| Crystal | Symmetry | Case | experimental value | Functional | Mean atomic volume [Å³ per atom] |
|---|---|---|---|---|---|
| intermetallic Mn$_2$Fe$_3$PdNi$_4$ | P4mm | ε_[110] = +0.5%, uniaxial | - | SevenNet-0 (machine-learned potential) | 12.0 |
| NiSi2 | Fm-3m | -2.4% biaxial strain in the (110) plane | unstrained NiSi2 (Fm-3m): volume 13.17 Å³/atom (diffraction) | GFN1-xTB (tight binding) | 14.9 |
| Hg2Zn2S3Se | Pm | - | - | MACE-MPA-0 (machine-learned potential) | 24.2 |
| cobalt(II) telluride | P6$_3$/mmc | biaxially strained by +1.5% in the (0001) plane | - | GGA-PBE | 17.9 |
| Pt$_4$GeSi$_3$ | Pmc2$_1$ | ε_[010] = -2%, uniaxial | - | PET-OMAD-S (machine-learned potential) | 15.1 |
| tantalum niobium molybdenum phosphide TaNbMo$_2$P$_4$ | Amm2 | biaxially strained by +1.5% in the (001) plane | - | MACE-MPA-0 (machine-learned potential) | 15.1 |
| intermetallic Ni$_4$AgCuSn$_2$ | P4/mmm | biaxially strained by -2% in the (100) plane | - | GGA-PBE | 13.9 |
| hafnium titanium nickel silicide HfTiNi$_2$Si$_4$ | Pm | - | - | GGA-PBE | 14.4 |
| SrC$_2$N$_2$Se$_2$ | C2/c | ε_[001] = -2.4%, uniaxial | - | PET-MAD-S 1.6 (machine-learned potential) | 20.5 |
| gallium aluminum antimonide Ga$_2$AlSb$_3$ | Pm | ε_[001] = -1%, uniaxial | - | GGA-PBEsol | 28.6 |
| tetragonal perovskite SRO | I4/mcm | biaxially strained by -0.5% in the (001) plane | unstrained SrRuO3 (Pnma): volume 12.08 Å³/atom (diffraction) | MACE-MPA-0 (machine-learned potential) | 12.5 |
| white tin (tin) | - | - | volume 27.06 Å³/atom (298 K, diffraction) | GFN1-xTB (tight binding) | 22.3 |
| SbTiNbO$_6$ | P$\bar{1}$ | biaxially strained by -0.5% in the (001) plane | - | PET-MAD-S 1.6 (machine-learned potential) | 12.2 |
| TaWTe8 | P422 | -1% uniaxial strain along [001] | - | GGA-PBE | 29.9 |
| WMoSiN | Pmm2 | - | - | LDA | 12.5 |
| Hg2AsBr | No. 156 | - | - | PBE+D3(BJ) | 27.9 |
| molybdenum tungsten oxide Mo$_2$WO$_9$ | P$\bar{3}$m1 | - | - | PBE+U | 13.9 |
| AgBiGe2P4 | I-4 | -1% biaxial strain in the (001) plane | - | GGA-PBE | 23.9 |
| Y$_2$Bi$_2$PCl | P3m1 | - | - | r2SCAN+rVV10 | 29.0 |
| barium titanium lead oxide Ba$_3$Ti$_2$PbO$_9$ | Amm2 | - | - | SevenNet-l3i5 (machine-learned potential) | 14.3 |
| Ta$_2$TiCN$_2$ | Pm | - | - | GGA-PBEsol | 11.1 |
| beryllium zinc oxide Be$_3$ZnO$_4$ | I$\bar{4}$2m | - | - | GGA-PBEsol | 8.0 |
| PbSnSeTe | P4/mmm | biaxially strained by -1.5% in the (001) plane | - | SCAN | 30.0 |
| SiNbTa2O8 | P-4m2 | - | - | PET-OMat-S (machine-learned potential) | 10.7 |
| BaLiTeF | P4/nmm | biaxially strained by -1.6% in the (110) plane | - | PET-MAD-S 1.6 (machine-learned potential) | 24.3 |
| intermetallic MnRh | Pm$\bar{3}$m | - | volume 14.10 Å³/atom (diffraction) | PET-OMat-S (machine-learned potential) | 13.9 |
| Y2Sc3AlN6 | Cm | - | - | AM05 | 12.0 |
| InBP$_2$ | C2/m | - | - | GGA-PBEsol | 16.7 |
| indium gallium aluminum oxide In$_2$GaAlO$_4$ | P$\bar{3}$1m | biaxially strained by -0.5% in the (0001) plane | - | GGA-PBE | 12.6 |
| intermetallic TiTa$_5$Ir$_6$ | P2/m | at a pressure of 12 GPa | - | PET-OMat-S (machine-learned potential) | 15.3 |
| tantalum tungsten selenide TaWSe$_4$ | P$\bar{6}$m2 | - | - | PBE+D3(BJ) | 20.5 |
| SnSi$_2$Ge$_3$ | Cm | Cm site ordering, fraction of unlike pairs = 50% | - | GFN1-xTB (tight binding) | 24.5 |